Computed values

LDA gives trigonal Sc2GaAl3N6 in P3m1, trigonal (remark: without LO-TO splitting) a highest-frequency Γ mode without LO–TO splitting of 779 1/cm.

Stillinger-Weber (force field) predicts that trigonal Cd6SSe5 in P3m1, trigonal has a C44 of 30.30 GPa, a Poisson's ratio from the Hill-averaged bulk and shear moduli of 0.251, a longitudinal acoustic velocity (polycrystalline average) of 4.190 km/s, a polycrystalline transverse sound velocity of 2.417 km/s and a Debye temperature from elastic constants of 265.6 K.

PBE gives orthorhombic ordered PbTi0.5Hf0.5O3 in Pmm2, orthorhombic (under biaxial strain of -1% in the (001) plane) a calculated energy band gap of 2.27 eV.

PBEsol gives trigonal InGaNAs in P3m1, trigonal ([1-100] axis strained uniaxially by +3.6%) an average Poisson strain of -1.167 %.

PBE+U predicts that GdGaO3 in Pnma has a lattice parameter along the a axis of 5.632 Å, a b lattice parameter of 7.710 Å and a unit-cell parameter c of 5.378 Å. Experimentally, it has a = 5.537 Å (295 K, diffraction, on the paper's own axes).

PBEsol gives tetragonal BaY2Ta2O9 in I4/mmm, tetragonal (at a pressure of 4 GPa) a calculated lowest direct band-gap energy E_dir of 2.123 eV.

PET-OMat-S (machine-learned potential) gives monoclinic Ti3V3C2N4 in C2/m, monoclinic (under biaxial strain of +1.2% in the (001) plane) a strain energy per atom of 4.315 meV atom⁻¹ and a mean in-plane stress (negative in compression) of 6.016 GPa.

GFN1-xTB (tight binding) predicts that Co3NiSi8 in Cmmm has an average volume per atom of 13.9 A^3/atom.

PBE predicts that BaScInSi2 in Cmmm (-2.4% biaxial strain in the (001) plane) (remark: doubtful) has a strain energy per atom of 6.132 meV atom⁻¹.

MACE-MPA-0+D3(BJ) (machine-learned potential) predicts that trigonal SnSi5C6 in P3m1, trigonal has an average volume per atom of 11.2 A^3/atom.

PBEsol predicts that α-cristobalite SiO2 in P41212, tetragonal (remark: doubtful) has a unit-cell parameter c of 7.041 Å. Experiment gives it a = 4.97, c = 6.94 Å (low-cristobalite).

r2SCAN+rVV10 predicts that rhombohedral ordered AlSe0.5S0.5 in R3m, rhombohedral has an average volume per atom of 23.3 A^3/atom.

GFN1-xTB (tight binding) gives monoclinic ordered Si0.5Ge0.5 in Pm, monoclinic an average volume per atom of 23.1 A^3/atom.

PBE predicts that Li2Co3NbO8 in P63mc (+1.2% uniaxial strain along [11-20]) has an average volume per atom of 9.6 A^3/atom.

PBE+U predicts that LiLa4MnO8 in Cmmm has a lattice parameter along the a axis of 5.405 Å, a b lattice parameter of 12.93 Å and a unit-cell parameter c of 5.405 Å.

LDA gives tetragonal Pb2BiTaO6 in P4/mmm, tetragonal a density of states within about 0.2 eV of the Fermi energy of 0.176 states/eV per atom.

MACE-MPA-0 (machine-learned potential) predicts that hexagonal WO3 in P6/mmm has a Hill-averaged shear modulus G_H of 97.62 GPa, an E_VRH of 244.2 GPa, a C11 of 333.1 GPa, a C12 of 91.57 GPa, a C13 of 26.59 GPa and a C33 of 524.4 GPa.

PBEsol predicts that rhombohedral ZnGeN2 in R3m, rhombohedral has a Hill-averaged shear modulus G_H of 77.27 GPa, an E_VRH of 200.7 GPa, a C11 of 289.0 GPa, a C12 of 124.9 GPa, a C13 of 86.67 GPa and a C33 of 319.5 GPa.

MACE-MPA-0 (machine-learned potential) gives tetragonal Mg5ZnO6 in P4/mmm, tetragonal an average volume per atom of 9.7 A^3/atom.

MACE-MPA-0 (machine-learned potential) gives GaIn6P7 in R3m a frequency of the lowest Γ-point optical mode (negative values denote imaginary frequencies) of 31.16 1/cm.

PBEsol gives monoclinic InSc2BN4 in Cm, monoclinic a calculated energy band gap of 0.88 eV.

MACE-MPA-0 (machine-learned potential) gives monoclinic ordered NiGe0.5Si0.5 in P21, monoclinic (under biaxial strain of -1.2% in the (001) plane) an average volume per atom of 12.0 A^3/atom.

LDA predicts that tetragonal Au2Cu2InAg in I4mm, tetragonal (remark: doubtful: it includes the strain energy of another functional's geometry) has an E_f of 0.02 eV per atom.

optB88-vdW predicts that hexagonal ordered Si0.5Sn0.5 in P63mc, hexagonal (under biaxial strain of +1% in the (0001) plane) has an average volume per atom of 29.0 A^3/atom.

PBE predicts that Be15V6Cu8 in Fm-3m has a total magnetic moment per atom of 0.00 μB per atom.

WC gives CuPt-ordered InGaSb2 in R3m (+1.5% biaxial strain in the (0001) plane) an average volume per atom of 32.9 A^3/atom.

r2SCAN gives trigonal ordered Sn0.5Si0.125Ge0.375 in P3m1, trigonal (+3% biaxial strain in (0001), no Poisson relaxation) a strain energy per atom of 21.04 meV atom⁻¹ and a mean in-plane stress (negative in compression) of 3.629 GPa.

LDA gives rutile HfO2 a calculated lowest direct band-gap energy E_dir of 3.704 eV. Measurements on HfO2 (monoclinic, P21/c) find a smallest direct gap of 5.61 eV (powder, 300 K, diffuse reflectance).

r2SCAN gives cubic Rb2MoO4 in Fd-3m, cubic (remark: doubtful: it includes the strain energy of another functional's geometry) an E_f of -2.23 eV per atom. When Rb2MoO4 (C2/m) is measured, the formation enthalpy is -1493.7 kJ/mol.

PBEsol predicts that a sheet of Ga4Te2SeS (+2.4% biaxial strain in its plane) (remark: doubtful) has an ionization potential of 5.46 eV.

EAM (force field) predicts that orthorhombic FeCo2Ni in Cmmm, orthorhombic has an average volume per atom of 11.2 A^3/atom.

PBE predicts that T′-Pr2CuO4 (under biaxial strain of +2.4% in the (001) plane) has a density of states within about 0.2 eV of the Fermi energy of 1.731 states/eV per atom, a spin polarisation in the vicinity of the Fermi level of 95.18 %, a maximum local spin moment of 1.716 μ_B, a strain energy per atom of 16.42 meV atom⁻¹ and a mean in-plane stress (negative in compression) of 8.251 GPa. Measurements on unstrained Pr2CuO4 (I4/mmm) find an ordered moment of 0.45 μB (single crystal, for Cu, 20 K, single-crystal neutron diffraction).